First-principles data

CaMg2As2 (P-3m1)
functional: WC
C33: 87.93 GPa
C44: 42.72 GPa
isotropic Poisson ratio (VRH): 0.214
longitudinal sound speed in the polycrystalline material: 5.522 km s⁻¹
transverse acoustic velocity vT in polycrystalline form: 3.330 km s⁻¹
elastic Debye temperature θD: 384.3 K

AuGaCl4 (C2/m)
functional: MACE-MPA-0+D3(BJ) (machine-learned potential)
average volume per atom: 25.2 Å³/atom

Re3C (Cmcm), at 6 GPa
functional: DFT-PBE
electronic density of states near the Fermi level (within about 0.2 eV): 0.293 states/eV per atom

Zr3TaCr2 (Fd-3m)
functional: DFT-PBE
net magnetic moment μ: 0.00 Bohr magnetons per atom

MnCoNi2B2 (Fmm2)
functional: DFT-PBE
net magnetic moment μ: 0.42 Bohr magnetons per atom

AuPS4 (I-4)
functional: PET-OMAD-S (machine-learned potential)
remark: doubtful: it relaxed to a cell whose proportions differ from the given one's by over 8%
average volume per atom: 21.5 Å³/atom
experiment: AuPS4 (P-1): volume = 26.50 Å³/atom (diffraction)

Ba3Ti2SnO9 (P4/mmm)
functional: optB88-vdW
ΔEf: -3.21 eV atom⁻¹

sulphur (Pbam)
functional: DFT (LDA)
electronic density of states near the Fermi level (within about 0.2 eV): 0.457 states/eV per atom
mean Fermi velocity ⟨vF⟩: 8.145 10⁵ m/s

Sr-åkermanite (Sr2MgSi2O7) (P-421m)
functional: DFT (r2SCAN)
average volume per atom: 13.8 Å³/atom
experiment: volume = 13.81 Å³/atom (293 K, diffraction)

ScYAl2O6 (P4/mmm)
functional: SevenNet-l3i5 (machine-learned potential)
lowest zone-center optical phonon frequency (negative if imaginary): -300.5 cm^-1

Sc2GaAl3N6 (Cm), -1% biaxial strain in the (100) plane
functional: PET-OMAD-S+D3(BJ) (machine-learned potential)
E_strained − E_unstrained: 3.178 meV per atom
mean in-plane stress σ∥ (positive = tensile): -5.538 GPa

Cu3Au-type MnPt3, spins ferromagnetic
functional: optB88-vdW
net magnetic moment μ: 1.07 Bohr magnetons per atom
experiment: MnPt3 (Cu3Au type, Pm-3m): saturation moment per atom = 1.03 μB (77 K)